MnFeO3 (space group #148) was studied in r²SCAN, where its highest magnetic moment on any atom equals 3.62 μB, its magnetization equals 0.24 T, its spin polarization ratio at the Fermi energy (absolute value) equals 100 % and its energy by which FM order is favored over the best competing order equals -218 meV per magnetic atom.
LiV2F6 (space group P312) was studied in r2SCAN+U, where its highest magnetic moment on any atom equals 2.20 μB, its magnetization equals 0.59 T and its energy by which FM order is favored over the best competing order equals 9 meV per magnetic atom.
Experiment gives MnFe2O4 (Fd-3m) a saturation magnetisation of 0.49 T (298 K). Experiment gives MnFe2O4 (spinel, Fd-3m) an ordered moment of 4.6 μB (for Mn, 4.2 K, tetrahedral A-site average, about 81% Mn, rest Fe, neutron diffraction). MnFe2O4 (space group #74) was studied in r2SCAN+U, where its highest magnetic moment on any atom equals 4.24 μB and its magnetization equals 2.21 T.
GdRh2GeSi (space group #107) was studied in r²SCAN, where its highest magnetic moment on any atom equals 7.14 μB, its magnetization equals 0.00 T, its spin polarization ratio at the Fermi energy (absolute value) equals 0.0 % and its energy by which FM order is favored over the best competing order equals -29 meV per magnetic atom.
Experiment gives WFeB (Pnma) an ordered moment of 0.8 μB (for Fe, 8 K, neutron powder diffraction). Within PBE, WFeB (space group #62) is found to have a highest magnetic moment on any atom of 1.17 μB, a magnetization of 0.00 T, a spin polarization ratio at the Fermi energy (absolute value) of 0.0 % and an energy by which FM order is favored over the best competing order of -18 meV per magnetic atom.
Within r2SCAN+U, NaMgMn2O4 (space group #2) is found to have a highest magnetic moment on any atom of 4.23 μB, a magnetization of 0.00 T and an energy by which FM order is favored over the best competing order of -27 meV per magnetic atom.
Within r²SCAN, CsMn2F6 (space group Fd-3m) is found to have a highest magnetic moment on any atom of 3.81 μB, a magnetization of 0.71 T, a spin polarization ratio at the Fermi energy (absolute value) of 100 % and an energy by which FM order is favored over the best competing order of 29 meV per magnetic atom.
VMn2H6 (space group Immm) was studied in r²SCAN, where its highest magnetic moment on any atom equals 3.45 μB, its magnetization equals 0.24 T, its spin polarization ratio at the Fermi energy (absolute value) equals 34 % and its energy by which FM order is favored over the best competing order equals -34 meV per magnetic atom.
Within r²SCAN, CoIrBe2 (space group #225) is found to have a highest magnetic moment on any atom of 1.37 μB, a magnetization of 0.00 T, a spin polarization ratio at the Fermi energy (absolute value) of 0.0 % and an energy by which FM order is favored over the best competing order of -39 meV per magnetic atom.
In experiments on NaCrS2 (R-3m), the ordered moment is 3 μB (O3-type layered, rhombohedral, for Cr, quoted experimental value). Within r2SCAN+rVV10, O3-type NaCrS2 (remark: the magnetic order is undecided) is found to have a highest magnetic moment on any atom of 2.81 μB, a magnetization of 0.50 T and an energy by which FM order is favored over the best competing order of 0.0 meV per magnetic atom.
Within HSE06, NaPuBi2 (space group #123) is found to have a highest magnetic moment on any atom of 5.62 μB, a magnetization of 0.59 T and an energy by which FM order is favored over the best competing order of 9 meV per magnetic atom.
Within r2SCAN+U, V5OF8 (space group Immm) (remark: the magnetic order is undecided) is found to have a highest magnetic moment on any atom of 2.28 μB, a magnetization of 0.20 T and an energy by which FM order is favored over the best competing order of -69 meV per magnetic atom.